| crystal | space group | case | functional | remark | result | lab value |
|---|---|---|---|---|---|---|
| Ti2TaNi2PdGe3 | Amm2 | - | r²SCAN | doubtful: it includes the strain energy of another functional's geometry | mixing enthalpy with respect to Amm2 Ti2TaPd3Ge3 and Amm2 Ti2TaNi3Ge3 3.833 meV atom⁻¹ | - |
| O6 Pb2 Ti1 Zr1 | No. 38 | neutral Li in an interstitial position (Li_i), 30-atom host supercell | GGA-PBE | doubtful: the moment doesn't fit the electron count, so bands are partly filled on this k-mesh | net magnetic moment of the simulation cell (spin only) 0.850 μB; maximum atom-resolved spin moment 0.264 μB | - |
| ZnSnO3 | C2/m | (001) surface, 11.8 Å film | PBE+U | - | theoretical direct band gap 1.928 eV | bulk ZnSnO3 (R-3): band gap 3.7 eV (powder, optical absorption) |
| C1 N1 Ta2 | No. 51 | H on the N site (HN), on 1 of 8 sublattice sites | LDA | - | energy of substitution 3.7 eV | - |
| MnP-type PdGe (010) surface | No. 62 | 5.4-Å-thick slab | GGA-PBEsol | - | density of electronic states g(E) within roughly 0.4 eV on either side of the Fermi level 0.449 states/eV per atom | - |
| 1T-FeI2 | - | neutral Fe vacancy (VFe), 27-atom host supercell | rVV10 | - | density of electronic states g(E) within roughly 0.4 eV on either side of the Fermi level 0.991 states/eV per atom; spin polarization near E_F -60.72 %; net magnetic moment of the simulation cell (spin only) 33.98 μB; maximum atom-resolved spin moment 3.477 μB | - |
| Al2 Cu1 (001) surface | No. 71 | 12.4-Å-thick slab | r2SCAN+D3(BJ) | - | density of electronic states g(E) within roughly 0.2 eV on either side of the Fermi level 0.294 states/eV per atom | - |
| C1 N2 Ti3 (001) surface | No. 71 | 9.1-Å-thick slab | GGA-PBE | - | density of electronic states g(E) within roughly 0.2 eV on either side of the Fermi level 0.502 states/eV per atom | - |
| HfCoNiSi2 | I-4m2 | - | GGA-PBE | - | density of electronic states g(E) within roughly 0.4 eV on either side of the Fermi level 0.602 states/eV per atom; spin polarization near E_F 1.31 %; maximum atom-resolved spin moment 0.444 μB | - |
| S2 Se1 Zn3 | No. 156 | As on the S site (AsS) (site 2 of 2), on 1 of 8 sublattice sites | GGA-PBEsol | doubtful: the moment doesn't fit the electron count, so bands are partly filled on this k-mesh | net magnetic moment of the simulation cell (spin only) 0.555 μB; maximum atom-resolved spin moment 0.099 μB | - |
| Li | - | slab model of the (110) surface, ca. 11 Å thick | GGA-PBE | - | density of electronic states g(E) within roughly 0.2 eV on either side of the Fermi level 0.524 states/eV per atom | - |
| Al4 Cu1 Pt1 | No. 166 | neutral Al vacancy (VAl) (10-fold site), 24-atom host supercell | r²SCAN | - | density of electronic states g(E) within roughly 0.4 eV on either side of the Fermi level 0.336 states/eV per atom | - |